Calculated properties

vdW-DF3-opt2 gives beta-HfB2O5 an effective isotropic shear modulus μ of 143 GPa, an effective isotropic Young modulus Y of 355 GPa, an isotropic Poisson's ratio of 0.245, an elastic modulus C11 of 403 GPa, an elastic modulus C12 of 144 GPa and an elastic modulus C13 of 110 GPa.
rVV10 gives A15 V3Ir a formation enthalpy of -0.47 eV per atom.
HSE06 gives Zn3P2S8 (space group P-4n2) a calculated band gap of 3.56 eV. As measured, it has a band gap of 3.12 eV (optical).
MS2 gives tantalum nickel sulfide (space group Cmcm) a mean atomic volume of 21.0 A^3/atom.